Computed values

[GGA-PBEsol] In4P2AsSb in Pmm2 (remark: without LO-TO splitting): highest Γ-point phonon frequency = 303 cm-1
[HSE06 hybrid DFT] barium calcium titanium oxide BaCaTi2O6 in Pmm2, on the lattice of BaSrTi2O6 (remark: without LO-TO splitting): highest Γ-point phonon frequency = 817 cm-1
[SevenNet-0 (machine-learned potential)] UIrGa5 intermetallic in P4/mmm, +1.5% uniaxial strain along [100] (remark: without LO-TO splitting): highest Γ-point phonon frequency = 219 cm-1
[HISS] vanadium carbide V3C2 in Cmcm (remark: without LO-TO splitting): highest Γ-point phonon frequency = 840 cm-1
[MACE-MPA-0 (machine-learned potential)] Ge1 Pd1 Pt1 Si1 in P4mm (remark: without LO-TO splitting): highest Γ-point phonon frequency = 290 cm-1
[r2SCAN meta-GGA] Li3 S1 Sb1 Se3 in R3m (remark: without LO-TO splitting): highest Γ-point phonon frequency = 412 cm-1
[GGA-PBEsol] Lu4 N1 O3 in Pm-3m (remark: without LO-TO splitting): highest Γ-point phonon frequency = 438 cm-1
[GGA-PBEsol] SrMnGa intermetallic in P4/nmm (remark: without LO-TO splitting): highest Γ-point phonon frequency = 224 cm-1
[rVV10] C18H10F2N2O4 in P-1, at 3 GPa (remark: without LO-TO splitting): highest Γ-point phonon frequency = 3223 cm-1
[GGA-PBEsol] KNaPo in P4/nmm (remark: without LO-TO splitting): highest Γ-point phonon frequency = 177 cm-1
[MACE-MPA-0 (machine-learned potential)] CrNi2Ga intermetallic in Pm-3m (remark: not the ground state; without LO-TO splitting): highest Γ-point phonon frequency = 246 cm-1
[MACE-MPA-0 (machine-learned potential)] Pt2NiAgAl6 intermetallic in P3m1 (remark: without LO-TO splitting): highest Γ-point phonon frequency = 372 cm-1
[r2SCAN meta-GGA] alpha-NbO2 in I41/a, +0.5% biaxial strain in the (001) plane (remark: without LO-TO splitting): highest Γ-point phonon frequency = 772 cm-1
[GGA-PBEsol] Au3Ag6In2 intermetallic in C2/m (remark: without LO-TO splitting): highest Γ-point phonon frequency = 157 cm-1
[HSE06 hybrid DFT] ordered Ti2Zn0.5Cd0.5 in Pmmn (remark: without LO-TO splitting): highest Γ-point phonon frequency = 314 cm-1
[PET-OMat-S (machine-learned potential)] titanium cobalt iridium antimonide Ti4Co3IrSb4 in P-43m (remark: without LO-TO splitting): highest Γ-point phonon frequency = 298 cm-1
[PET-OMat-S (machine-learned potential)] Mg4Pt3Hg intermetallic in P4/mmm (remark: without LO-TO splitting): highest Γ-point phonon frequency = 298 cm-1
[r2SCAN meta-GGA] palladium sulfide PdS in P6_3/mmc, +1% biaxial strain in the (0001) plane (remark: without LO-TO splitting): highest Γ-point phonon frequency = 212 cm-1; vs experimental value: unstrained PdS (tetragonal PdS, P42/m): highest zone-centre phonon 400.1 cm⁻¹ (ceramic, 10 K, Raman scattering)
[PET-OMat-S+D3(BJ) (machine-learned potential)] In3 S1 Se2 in P3m1 (remark: without LO-TO splitting): highest Γ-point phonon frequency = 268 cm-1
[PET-MAD-S 1.6+D3(BJ) (machine-learned potential)] Al4PAsBiSb in Pm (remark: without LO-TO splitting): highest Γ-point phonon frequency = 376 cm-1
[PET-OMat-S (machine-learned potential)] CaNi2Pd2In6 intermetallic in Amm2 (remark: without LO-TO splitting): highest Γ-point phonon frequency = 183 cm-1
[r²SCAN+D3(BJ)] C17H13F3O5S in P-1, at 1 GPa (remark: without LO-TO splitting): highest Γ-point phonon frequency = 3255 cm-1
[PET-OMAD-S (machine-learned potential)] As6 Ca4 Cu8 Ga1 Ge1 in I-42m (remark: without LO-TO splitting): highest Γ-point phonon frequency = 260 cm-1
[GGA-PBEsol] As3 Bi1 La4 Mg4 O2 in Amm2 (remark: without LO-TO splitting): highest Γ-point phonon frequency = 358 cm-1